Computed values

formula; space group; system; measured; functional; remark; result
ordered Hf0.25Ti1.75N; Imm2, orthorhombic; -; -; GGA-PBEsol; -; calculated energy gap 0.0 eV
Cd4AlZn7S12; P3m1; middle pair; -; BEEF-vdW; doubtful: it includes the strain energy of another functional's geometry; energy of the pair relative to the two isolated defects 0.162 eV
Ge3Te4; C2/m, monoclinic; (0 0 1) surface plane, 12.4 Å thick film; -; r²SCAN; -; vacuum work function 5.0 eV
AuBaGe; P2_13, cubic; -; -; r2SCAN+SOC; -; mean density of states in a window of roughly ±0.4 eV centred on E_F 0.461 states/eV per atom
stannite-type SnZnCu2Se4; -; -; SnZnCu2Se4 (tetragonal (kesterite or stannite), I-4): band gap 0.93 eV (300 K, spectroscopic ellipsometry); M06-SX; doubtful; calculated max. energy gap near E_F 0.902 eV
Cs2K2Mg4Sb3As; I4mm; -; -; GGA-PBEsol; doubtful; "direction-averaged optical dielectric constant 7.746; mean long-wavelength refractive index 2.783"
SnAg2CaS4; I-42m, tetragonal; (1 0 0) surface plane, 6.1 Å thick film; -; HSE; -; calculated energy gap 2.6 eV
Ge2Si; P2/m, monoclinic; -; -; HSE; -; ΔH_f 0.0 eV/atom
SrBa3PBr5; Imm2, orthorhombic; -; -; optB88-vdW; doubtful; hole eff. mass (directional harmonic avg.) 4.849 m_0
CuPd5Se8; I-4m2, tetragonal; neutral vacancy on the Pd sublattice (4-fold site), 28-atom supercell, referenced to the pure elements; -; HSE; doubtful: it includes the strain energy of another functional's geometry; energy of formation 0.7 eV
Zr4Sc; C2/m, monoclinic; Nb substituting for Zr, 1 out of 24; -; r²SCAN; -; "a 10.16 Å; length of lattice vector b 4.500 Å; unit cell dimension c 7.187 Å; average distance from the dopant site to its 12 nearest neighbors 3.161 Å; relative variation of the volume per atom -0.880 %"
YZrP2; R-3m; neutral P interstitial, 28-atom cell; -; GGA-PBEsol; -; mean density of states in a window of roughly ±0.4 eV centred on E_F 0.373 states/eV per atom
TiVInC; P63mc; (11-20) surface, 7.6 Å film; -; BEEF-vdW; doubtful: it includes the strain energy of another functional's geometry; surface formation energy 2.1 J m-2
kusachiite (CuBi2O4); -; Pb substituting for Bi, 1 out of 8; -; r2SCANh; not the ground state; "calculated energy gap between occupied and unoccupied states 0.000 eV; cell spin magnetic moment 3 μ_B; largest single-site spin moment (m_max) 0.670 μ_B"
Al5NbTi2; I4/mmm, tetragonal; (1 0 0) surface plane, 3.9 Å thick film; -; HSE; doubtful: it includes the strain energy of another functional's geometry; surface formation energy 1.9 J m-2
CdSiAs2; P-4m2, tetragonal; In substituting for Si, 1 out of 8; -; LDA; doubtful: it includes the strain energy of another functional's geometry; substitutional energy -0.5 eV
Mo2W4C3; Cm, monoclinic; (0 1 0) surface plane, 18.0 Å thick film; -; GGA-PBEsol; -; surface formation energy 3.5 J m-2
ScCaSe2; P4/nmm, tetragonal; (1 0 0) surface plane, 7.9 Å thick film; -; r²SCAN; -; vacuum work function 2.7 eV
AgAuCaSr; F-43m, cubic; -; -; WC; -; calculated energy gap 0.0 eV
Hf5Si4; P-31m, trigonal; neutral vacancy on the Si sublattice (8-fold site), supercell size: 54 atoms, chemical potential limit: Si-rich; -; WC; doubtful: it includes the strain energy of another functional's geometry; energy of formation 1.1 eV
ScYMg; P4/nmm, tetragonal; (1 0 0) surface plane, 8.4 Å thick film; -; r²SCAN; -; vacuum work function 3.2 eV
Sn5Pt2; R-3m, rhombohedral; (10-11) surface plane, 3.9 Å thick film; -; GGA-PBEsol; -; surface formation energy 0.7 J m-2
gray As; -; ultrathin sheet, 2 layers thick; -; G0W0+BSE; -; "binding energy of the lowest Q = 0 exciton 0.337 eV; lowest bright exciton energy 2.439 eV"
CrMgRbBr6; -; (11-20)-oriented film, thickness ≈ 10 Å; -; r²SCAN; -; largest single-site spin moment (m_max) 3.006 μ_B